triclinic CaGe₂O₅ (biaxial ε_∥ = +3%, (010) plane) was studied in DFT-PBEsol, where its energy relative to the unstrained cell equals 16.33 meV/atom and its mean in-plane stress, positive in tension equals 7.441 GPa. Within DFT-PBEsol, cubic SnPd₄Ag [No. 216] is found to have a density of 10.78 g/cm³, a mean distance to the nearest neighbour of 2.758 Å, a lattice constant a of 7.380 Å and a mean distance from the Pd site to its 6 nearest neighbours of 2.609 Å. Within DFT-r2SCAN, NiAgPd2In2 [P3m1] (-1% biaxial strain in the (11-20) plane) is found to have a volume of 16.0 Å³ per atom. Within PET-MAD-S 1.6 (machine-learned potential), tetragonal TiZrGe₂Se₂ [No. 99] is found to have a volume of 18.2 Å³ per atom. Within HSE06+D3, orthorhombic SiH₃Cl [No. 36] (1 GPa) is found to have a lattice constant a of 6.823 Å, a lattice constant b of 5.385 Å, a lattice constant c of 8.132 Å, a density of 1.480 g/cm³, a mean distance to the nearest neighbour of 1.591 Å and a mean distance from the Si site to its 3 nearest neighbours of 1.471 Å. Within HSE06+D3(BJ), monoclinic C₁₈H₈N₄O₂ [No. 12] (4 GPa) is found to have a computed band gap of 2.47 eV. Within PET-OMat-S (machine-learned potential), LuPt2Al2 [P4/nmm] (+1% uniaxial strain along [110]) is found to have an energy relative to the unstrained cell of 0.668 meV/atom and a uniaxial stress, positive in tension of 1.172 GPa. Within N12, L10 IrTi (shear strain of +3.6% between the [001] and [100] directions) is found to have a density of states within about 0.2 eV of the Fermi level of 1.012 states/eV per atom, a mean Fermi velocity of 4.169 10⁵ m/s, an energy relative to the unstrained cell of 4.123 meV/atom and a shear stress of 2.538 GPa. orthorhombic TaInO₄ [No. 36] was studied in SevenNet-l3i5 (machine-learned potential), where its energy of formation equals -2.23 eV per atom. Nb3MoRu2 [P4/mmm] was studied in DFT (LDA) (remark: doubtful), where its density of states within about 0.2 eV of the Fermi level equals 0.772 states/eV per atom. Within PET-MAD-S 1.6 (machine-learned potential), rhombohedral Sn₃MgC₄N₈ [No. 166] is found to have a bulk modulus of 65 GPa. orthorhombic HfS₃ [No. 63] (biaxial ε_∥ = -1%, (010) plane) was studied in HSE06+D3, where its computed smallest direct gap equals 1.748 eV, its energy relative to the unstrained cell equals 2.271 meV/atom and its mean in-plane stress, positive in tension equals -1.616 GPa. When HfS3 (monoclinic ZrSe3-type, P21/m) is measured, the smallest direct gap is 2.3 eV (nanostructure, UV-vis-NIR absorption). rhombohedral Fe₂Se₃ [No. 148] was studied in MACE-MPA-0 (machine-learned potential) (remark: without LO-TO splitting), where its top optical phonon equals 187 cm⁻¹. cubic GeNbF₆ [No. 225] was studied in PET-MAD-S 1.6 (machine-learned potential), where its shear modulus (Hill average) equals 9.25 GPa, its Young's modulus (Hill average) equals 26.45 GPa, its elastic constant C11 equals 121.7 GPa, its elastic constant C12 equals 32.84 GPa, its elastic constant C44 equals 0.32 GPa and its Poisson's ratio (Hill average) equals 0.429. RbScGaF7 [Imma] was studied in DFT-r2SCAN, where its mean electron mass equals 0.75 electron masses. Within DFT-r2SCAN, tetragonal Nb₄P₅ [No. 87] is found to have a lattice constant a of 7.868 Å, a lattice constant c of 4.983 Å, a density of 5.668 g/cm³, a mean distance to the nearest neighbour of 2.495 Å, a shortest distance from Nb to its first shell of neighbours of 2.490 Å and a longest distance from Nb to its first shell of neighbours of 2.615 Å. Within WC, orthorhombic VTe [No. 63] (+1.2% strain applied along the [100] axis) is found to have a largest spin moment on one atom of 1.829 μB. monoclinic Zn₂MgCa₃N₂As₂ [No. 6] was studied in PET-OMat-S (machine-learned potential), where its volume equals 18.8 Å³ per atom. K4Au2PBi [Amm2] (-1% uniaxial strain along [100]) was studied in DFT-PBEsol, where its volume equals 31.1 Å³ per atom. Hf2PtS2Se4 [Cm] was studied in rev-vdW-DF2, where its mean electron mass equals 1.39 electron masses. rhombohedral CdH₁₂TeO₉ [No. 146] (3 GPa) was studied in DFT-HSE06, where its computed band gap equals 5.88 eV. Au [Fm-3m] (+1.5% biaxial strain in the (111) plane, other dimensions held) was studied in DFT-r2SCAN (remark: doubtful), where its energy relative to the unstrained cell equals 6.819 meV/atom. Within DFT (LDA), PbSiC2 [Pmm2] (at 1 GPa) is found to have a density of states within about 0.2 eV of the Fermi level of 0.326 states/eV per atom. Within TM, orthorhombic HfSc₃N₄ [No. 65] (-3% [001] uniaxial strain, lateral dimensions fixed) is found to have a density of states within about 0.2 eV of the Fermi level of 0.137 states/eV per atom. Within DFT-PBEsol, tetragonal In₃Rh [No. 136] (8 GPa) is found to have a density of states within about 0.4 eV of the Fermi level of 0.252 states/eV per atom. InAl3N3Sb [Cm] was studied in DFT-r2SCAN, where its bulk modulus equals 54 GPa. tetragonal NiPt₂Co₂Fe₅ [No. 99] was studied in SevenNet-l3i5 (machine-learned potential), where its volume equals 12.3 Å³ per atom. monoclinic Ga₂In₃P₂As₃ [No. 8] was studied in DFT-PBEsol, where its computed band gap equals 0.16 eV. Within DFT-PBEsol, rhombohedral CoAuS₂ [No. 166] is found to have a bulk modulus of 126 GPa. Within PET-MAD-S 1.6 (machine-learned potential), trigonal Zn₅SnSe₂Te₄ [No. 156] is found to have a shear modulus (Hill average) of 20.16 GPa, a Young's modulus (Hill average) of 52.33 GPa, an elastic constant C11 of 73.72 GPa, an elastic constant C12 of 28.53 GPa, an elastic constant C13 of 26.20 GPa and an elastic constant C33 of 79.09 GPa. Within M06-SX, rhombohedral Al₇Mo₆ [No. 166] is found to have a computed band gap of 0.00 eV. Within DFT-HSE06, monoclinic Al₂Na₂SeS₃ [No. 5] is found to have a computed band gap of 4.41 eV.